Calculated properties

Crystal, Space group, Case, Theory, Remark, Result, expt.
Mn5 Ni1 O8, "R-3m, no. 166", -, GGA-PBEsol, "not the ground state; doubtful: the cells may be in different spin or electronic states, so their differences needn't come from the stated change", magnetic moment 1.36 μ_B/atom, -
Ge1 Mg4 O8 Si1, "C2/m, no. 12", keeping the Mg4SnSiO8 lattice, GGA-PBE, without LO-TO splitting, maximum zone-center phonon frequency (no LO-TO splitting) 671 cm⁻¹, -
Co5 Fe3, "Pmm2, no. 25", +0.8% biaxial strain parallel to (010), PET-OMat-S (machine-learned potential), -, cell volume per atom 10.1 Å³ per atom, -
Pd1 Pt3 Si4, "Pm, no. 6", -, PET-OMAD-S (machine-learned potential), -, lowest zone-center optical phonon frequency (negative if imaginary) 33.93 cm⁻¹, -
As2 Co1 Mn1 V2, "R3m, no. 160", -, GGA-PBE, -, theoretical energy band gap 0.18 eV, -
Ag3 Au3 Bi2, "Pm, no. 6", at a pressure of 1.5 GPa, GGA-PBEsol, -, theoretical energy band gap 0.00 eV, -
Cu3 K1 Mn1 S4, "P-43m, no. 215", +1.5% biaxial strain parallel to (001), GGA-PBEsol, -, magnetic moment 0.33 μ_B/atom, -
Al1 As1 Ga1 Sb1, "Pm, no. 6", -, PET-OMat-S (machine-learned potential), -, cell volume per atom 26.8 Å³ per atom, -
anatase (titanium dioxide), -, -, GGA-PBEsol, -, lowest zone-center optical phonon frequency (negative if imaginary) 139.6 cm⁻¹; average high-frequency dielectric constant 6.716; directionally averaged long-wavelength refractive index 2.591; Δn (n_e − n_o) -0.113, "electronic permittivity 6.25 (anatase, at 600 nm), refractive index 2.5 (anatase), size of the birefringence 0.073 (anatase, at 589 nm, uniaxial negative)"
Ge1 Pd2 Si1, "Pmn21, no. 31", uniaxially strained by -0.75% along [001], SevenNet-0 (machine-learned potential), -, ΔE vs. the undeformed cell 0.168 meV atom⁻¹; applied uniaxial stress (σ > 0 for tension) -0.470 GPa, -
L12 TiPt3, -, -, optB88-vdW, -, Poisson's ratio ν_H in the Hill approximation 0.304; polycrystalline longitudinal elastic wave velocity v_l 4.721 km s⁻¹; transverse sound velocity v_t of the polycrystalline aggregate 2.504 km s⁻¹; θ_D from the mean sound velocity 334.6 K, -
rutile-type tantalum dioxide, -, at a pressure of 3 GPa, GGA-PBEsol, -, density of states within about 0.2 eV of the Fermi energy 0.400 states/eV per atom, -
Ga1 In3 S1 Se3, "P3m1, no. 156", at a pressure of 1 GPa, r2SCAN+D3(BJ), -, lowest zone-center optical phonon frequency (negative if imaginary) 21.38 cm⁻¹, -
cubic perovskite lead metastannate, -, -, PBEsol0, -, theoretical energy band gap 3.34 eV, "PbSnO3 (Fd-3m): band gap 2.8 eV (powder, UV-vis diffuse reflectance)"
SrCo4BiO7, Cmc21, -, PBE+U, -, highest spin moment of any atom 2.630 μ_B, -
In2PSb, P3m1, P3m1 order with 38% unlike pairs, PBE+D3(BJ), doubtful: it includes the strain energy of another functional's geometry, "E_rel (reference: P3m1 ordering, 25% unlike pairs) 1.995 meV atom⁻¹", -